Simulation summary

| Compound | Symmetry | lab value | Functional | Remark | Result |
|---|---|---|---|---|---|
| IrSbP | P21212 | - | HSE | - | computed least direct gap 1.27 eV; computed band gap with spin-orbit coupling 0.70 eV |
| VTe2 | Pnnm | - | HSE | - | computed least direct gap 1.08 eV |
| YScO2(O2) | P-1 | - | r²SCAN | - | computed least direct gap 4.22 eV |
| PtSc2S4 | P-1 | - | r²SCAN+rVV10 | - | computed least direct gap 0.63 eV |
| ZnTiSb2O6 | I-42d | - | r²SCAN+rVV10 | - | computed least direct gap 2.95 eV |
| ZnGa2Al2As4S | R3m | - | HSE | - | computed least direct gap 1.67 eV; density 4.37 g/cm³; energy above competing phases 6 meV/atom |
| Ba3P2F4 | C222 | - | r²SCANh | - | computed least direct gap 1.28 eV; computed band gap with spin-orbit coupling 1.28 eV; density 4.33 g/cm³; energy above competing phases 34 meV/atom |
| NaFeO3 | Cmcm | - | HSE | - | computed least direct gap 0.47 eV |
| K2CoO3 | Cmce | - | HSE | - | computed least direct gap 3.15 eV; density 2.97 g/cm³ |
| ErYSeO6 | P312 | - | r²SCAN+rVV10 | 4f levels left out | computed least direct gap 2.66 eV |
| MgTe (magnesium telluride) | I41md | MgTe (F-43m): band gap 3.6 eV; MgTe (phase not stated): band gap 3.49 eV | HSE | - | computed least direct gap 2.30 eV; computed band gap with spin-orbit coupling 1.90 eV |
| BeB2O4 | Pmn21 | - | HSE | - | computed least direct gap 9.73 eV |
| Fe2MoO4 | C2/m | - | r²SCAN+U | - | computed least direct gap 1.66 eV |
| MgAl2SiO6 | Pbca | - | r²SCAN | - | computed least direct gap 5.20 eV |
| YScZrO5 | P-1 | - | r²SCAN | - | computed least direct gap 4.43 eV |
| RbLiCl2 | Cmcm | - | r²SCAN0 | - | computed least direct gap 7.65 eV; density 2.55 g/cm³; energy above competing phases -4 meV/atom |
| K2ReCl2F4 | Pnma | - | r²SCAN | - | computed least direct gap 2.18 eV |
| LiZnScN2 | P3m1 | - | HSE | - | computed least direct gap 3.45 eV |
| CuHfO3 | Pc | - | r²SCAN | - | computed least direct gap 0.75 eV |
| Y2NiSnSe6 | Pbcn | - | r²SCAN+rVV10 | - | computed least direct gap 0.53 eV |
| Rb2Se2O7 | P1 | - | HSE | - | computed least direct gap 5.41 eV; computed band gap with spin-orbit coupling 5.39 eV |
| Ca2Ag2SiO5 | P21/m | - | r²SCAN | - | computed least direct gap 1.95 eV |
| Hg3(BH4)2Te2 | P1 | - | HSE | - | computed least direct gap 3.30 eV |
| AlBO3 (aluminium orthoborate) | C2/c | - | HSE | - | computed least direct gap 8.53 eV |
| AlSnTaO6 | P312 | - | r²SCAN+rVV10 | - | computed least direct gap 3.81 eV |
| La4GdO7 | Cm | - | HSE | - | computed least direct gap 1.32 eV |
| SiTeSe | P42/nmc | - | r²SCAN+rVV10 | - | computed least direct gap 0.69 eV |
| YBO3 | Pnma | - | HSE | - | computed least direct gap 6.67 eV |
| Ag2Cu3O6 | P-1 | - | HSE | - | computed least direct gap 1.34 eV; density 6.06 g/cm³; energy above competing phases 187 meV/atom |
| chalcopyrite-type LiPN2 | - | - | HSE | - | computed least direct gap 6.04 eV |
| FrDy2AlO5 | P21/c | - | r²SCAN+rVV10 | 4f levels left out | computed least direct gap 3.06 eV |
| BeZnP2 | Pca21 | - | HSE | - | computed least direct gap 1.92 eV |